Computed values

Compound & Space group & System & Functional & Remark & Calculated band gap [eV] & experiment \\
\hline
monoclinic HfTeSe$_4$ & P2/m & two-dimensional structure, 2-layer & LDA & - & 1.0 & - \\
orthorhombic MgSnN$_2$ & Pna2$_1$ & (100) surface, film thickness 5.9 Å & HISS & - & 2.0 & bulk MgSnN2 (alloy, Fm-3m): band gap 2.3 eV \\
monoclinic Ga$_6$P$_5$Sb & Cm & (010) surface, film thickness 11.7 Å & r2SCAN+rVV10 & - & 0.7 & - \\
BiSBr & P21/m & - & GLLB-SC & - & 2.8 & BiSBr (Pnma): optical gap 1.96 eV (optical absorption) \\
tetragonal LaInOSe$_2$ & P4/nmm & (100) surface, film thickness 6.1 Å & HSE06 & - & 1.7 & - \\
monoclinic Sn$_2$Ge$_3$S$_2$Se$_3$ & Cm & (010) surface, film thickness 7.9 Å & HSE06 & - & 1.3 & - \\
monoclinic ScBi$_2$SbTe$_6$ & Pm & - & HISS & - & 1.1 & - \\
monoclinic MgHgPbGeAs$_4$ & C2 & - & MS2 & - & 0.0 & - \\
cubic TiWMoAl & F-43m & (110) surface, film thickness 8.8 Å & SOGGA & - & 0.0 & - \\
rhombohedral AuSb & R-3m & - & r2SCAN & - & 0.0 & - \\
tetragonal Fr$_4$HfTe$_4$ & I-42m & (110) surface, film thickness 10.9 Å & MS0 & - & 2.4 & - \\
orthorhombic Tl$_4$InI$_5$ & Immm & - & HSE06 & - & 2.5 & - \\
RhPt2B & Pmmn & (100) surface, 8.3 Å film & HSE12s & - & 0.0 & - \\
Cu2O3 & Fdd2 & (010) surface, 14.9 Å film & LDA & doubtful: the gap is so narrow that the bands may be crossed or inverted & 0.0 & - \\
orthorhombic TaPt$_2$Al$_5$ & Fmmm & - & r2SCAN & - & 0.0 & - \\
Cu2CdSiS4 & I-42m & (100) surface, 5.4 Å film & LDA & - & 0.9 & bulk Cu2CdSiS4 (wurtz-stannite, Pmn21): band gap 2.45 eV (300 K, indirect) \\